Computed values

tetragonal Li3SbSe4 (I-42m, no. 121) by r2SCAN+SOC => calculated smallest direct gap 1.833 eV
tetragonal AlN (P4_2/mnm, no. 136), -1.5% axial strain in the [110] direction by PBEsol+D3(BJ) => calculated smallest direct gap 3.993 eV [expt.: AlN (F-43m): smallest direct gap 5.93 eV (film, spectroscopic ellipsometry)]
orthorhombic Br5FrK4 (Immm, no. 71), +2.4% axial strain in the [010] direction by GGA-PBEsol => calculated smallest direct gap 4.064 eV
rhombohedral BaMgO8S2 (R-3, no. 148) by HSE12 => calculated smallest direct gap 8.787 eV
trigonal GeSi (P-3m1, no. 164) by M05 => calculated smallest direct gap 1.681 eV
tetragonal O2Sn (I4/m, no. 87) by r2SCAN+rVV10 => calculated smallest direct gap 2.864 eV [expt.: O2Sn (rutile, P42/mnm): band gap 3.8 eV (powder, UV-vis-NIR diffuse reflectance)]
orthorhombic Cu2HfRb2S4 (C222, no. 21), +1.5% axial strain in the [001] direction by HSEsol => calculated smallest direct gap 3.539 eV, energy relative to the unstrained cell 1.154 meV/atom, uniaxial stress, positive in tension 1.037 GPa
orthorhombic C2CuN3 (Cmcm, no. 63), ε_biax = +1% in the (001) plane by rVV10 => calculated smallest direct gap 2.333 eV